Calculations on a neutral Cd-on-Te antisite (Cd<sub>Te</sub>) in Mg<sub>2</sub>Cd<sub>2</sub>Se<sub>3</sub>Te (Pmm2) (32-atom cell, from the pure elements) with DFT-r2SCAN yield a formation energy of 3.24 eV. Calculations on the (010) ZrTiSiGe surface (P2<sub>1</sub>/m) (7.4 Å film) with DFT-PBEsol yield a surface energy per unit area of 1.87 J/m². Calculations on In2PAs (P-4m2) with GFN1-xTB (tight binding) yield a volume per atom of 27.2 Å^3/atom. With DFT-PBEsol, we obtain for tantalum(III) nitride (P-62m) a volume per atom of 11.2 Å^3/atom. Measurements on it find a volume of 11.34 Å³/atom (diffraction). Calculations on the (11-20) surface of HfN (P63mc) (8.6 Å film) with DFT-PBEsol yield an electronic density of states near the Fermi level (within about 0.2 eV) of 0.353 states/eV per atom. Calculations on Ga2SbP (P-4m2) with PBE0@PBE yield a calculated E<sub>g</sub> of 1.36 eV. With DFT-PBEsol, we obtain for a neutral Al interstitial (Al<sub>i</sub>) in Ga<sub>2</sub>AlP<sub>2</sub>As (P3m1) (24-atom cell, from the pure elements) (remark: doubtful) a formation energy of 3.47 eV. Calculations on the (010) Ru<sub>2</sub>PAs surface (Pmc2<sub>1</sub>) (13.0 Å film) with vdW-DF-cx yield an electronic density of states near the Fermi level (within about 0.2 eV) of 0.510 states/eV per atom. Calculations on the (110) surface of TiZrC2 (P4/mmm) (11.4 Å film) with DFT-PBE yield an electronic density of states near the Fermi level (within about 0.2 eV) of 0.210 states/eV per atom. Calculations on Pd4SiGe3 (R3) with PW91 (remark: doubtful: it includes the strain energy of another functional's geometry) yield an energy of mixing ΔE<sub>mix</sub> (reference states: PdSi and PdGe, both in space group P213) of 4.192 meV/atom. With DFT-PBE, we obtain for the (111) L12 hafnium trialuminide surface (Pm-3m) (7.0 Å film) (remark: doubtful: it includes the strain energy of another functional's geometry) a surface energy per unit area of 1.07 J/m². Calculations on the (10-10) wurtzite indium monophosphide surface (P6<sub>3</sub>mc) (3.6 Å film) with DFT-PBEsol yield an average distance from each atom to its closest neighbor of 2.486 Å, a film thickness (nucleus to nucleus) of 1.831 Å and a minimum distance between any two atoms of 2.486 Å. Calculations on the neutral Ta vacancy (V<sub>Ta</sub>) in TaNbTiN<sub>3</sub> (P3) (36-atom cell, from the pure elements) with DFT-PBEsol yield a formation energy of 5.96 eV. With DFT (LDA), we obtain for a neutral H interstitial in NaHS (P21/m) (36-atom cell) a net μ<sub>spin</sub> per cell of 0.999 μ_B and a maximum spin magnetic moment on a single atom of 0.231 μ_B. With DFT-PBE, we obtain for PbZnO<sub>2</sub> (P3<sub>1</sub>21) a volume per atom of 16.2 Å^3/atom. With DFT-PBEsol, we obtain for the (11-20) SnGeSTe surface (R3m) (4.1 Å film) a surface energy per unit area of 0.25 J/m². With MACE-MPA-0 (machine-learned potential), we obtain for In2AlPAs2 (Cm) a G<sub>Hill</sub> of 27.48 GPa, a Young's modulus (Voigt–Reuss–Hill average) of 72.45 GPa, a Poisson's ratio (Hill) of 0.318, an estimated Vickers hardness (empirical correlation) of 4.149 GPa, a polycrystalline P-wave velocity of 4.734 km/s and a speed of sound (shear waves, polycrystal) of 2.444 km/s. Calculations on PdCdHgAl (Pm) with MACE-MPA-0 (machine-learned potential) yield a volume per atom of 19.7 Å^3/atom. With DFT-PBEsol, we obtain for the (010) FeNiF<sub>4</sub> surface (Cmmm) (13.4 Å film) a work function of 5.36 eV. Calculations on a sheet of Ge2Se3S with DFT (LDA) (remark: doubtful) yield an electronic density of states near the Fermi level (within about 0.4 eV) of 0.275 states/eV per atom. With revPBE+D3(BJ), we obtain for Cd<sub>2</sub>In<sub>2</sub>AlGaO<sub>8</sub> (C2/m) (remark: doubtful: it includes the strain energy of another functional's geometry) an energy of mixing ΔE<sub>mix</sub> (reference states: CdInGaO<sub>4</sub> and CdInAlO<sub>4</sub>, both in space group Imma) of 1.939 meV/atom. With DFT (LDA), we obtain for Ga substituting for Fe in Co2FeAl (Fm-3m) (1 in 8) (remark: doubtful: the average over energy may be far from the value at the Fermi level itself, and can even change the other way) a spin polarization near the Fermi level of -12.52 %. With DFT-PBEsol, we obtain for the (11-20) LiNbS<sub>3</sub> surface (R-3) (12.3 Å film) an electron affinity χ of 5.24 eV. Calculations on a neutral Sn vacancy (site 3 of 6) in Sn3Si2 (Cm) (30-atom cell, Si-rich) with DFT-PBEsol yield a formation energy of 1.84 eV. Calculations on a (100)-oriented film of Pd<sub>2</sub>Ni<sub>3</sub> (about 7 Å thick ({211} on the underlying cubic axes), with Au for the outermost Pd) with DFT-PBEsol yield an electronic density of states near the Fermi level (within about 0.2 eV) of 1.663 states/eV per atom and a spin polarization near the Fermi level of -79.95 %. Calculations on a neutral C vacancy (V<sub>C</sub>) (site 1 of 2) in graphite (carbon) (P6<sub>3</sub>/mmc) (48-atom cell, from the pure elements) with SevenNet-l3i5 (machine-learned potential) (remark: doubtful: it includes the strain energy of another functional's geometry) yield a formation energy of 7.29 eV. With revTPSS, we obtain for the neutral Sb vacancy (V<sub>Sb</sub>) (next to 1 Se and 5 Te) in a sheet of Bi<sub>2</sub>Sb<sub>2</sub>Se<sub>3</sub>Te<sub>3</sub> (20-atom cell, from the pure elements) (remark: doubtful: it includes the strain energy of another functional's geometry) a formation energy of 1.68 eV. Calculations on Si at the Al position (Si<sub>Al</sub>) in Mg<sub>2</sub>AlIn (P2/m) (1 in 8) with DFT (LDA) yield an electronic density of states near the Fermi level (within about 0.4 eV) of 0.411 states/eV per atom. With GLLB-SC, we obtain for an ultrathin sheet of Sb<sub>4</sub>SSe<sub>2</sub>Te<sub>3</sub> a calculated largest energy gap near the Fermi level of 1.269 eV and a calculated E<sub>gap</sub> (HOMO-LUMO) of 1.269 eV. With PET-OMAD-S (machine-learned potential), we obtain for the (11-20) Cd<sub>2</sub>Hg<sub>2</sub>SeTe<sub>3</sub> surface (R3m) (9.3 Å film) a surface energy per unit area of 0.19 J/m². With DFT-PBEsol, we obtain for Zr2Ga (I4/mcm) a lattice constant a of 6.625 Å, a c-axis lattice parameter of 5.388 Å, a density ρ of 7.083 g cm⁻³, an average distance from each atom to its closest neighbor of 2.798 Å and a minimum distance between any two atoms of 2.694 Å. Experiment gives Zr2Ga (I4/mcm) a = 6.712, c = 5.443 Å (CuAl2 type). With DFT-PBEsol, we obtain for the (10-11) IrCo<sub>6</sub> surface (R-3) (12.5 Å film) an electronic density of states near the Fermi level (within about 0.2 eV) of 1.401 states/eV per atom, a spin polarization near the Fermi level of -42.74 % and a maximum spin magnetic moment on a single atom of 1.951 μ_B.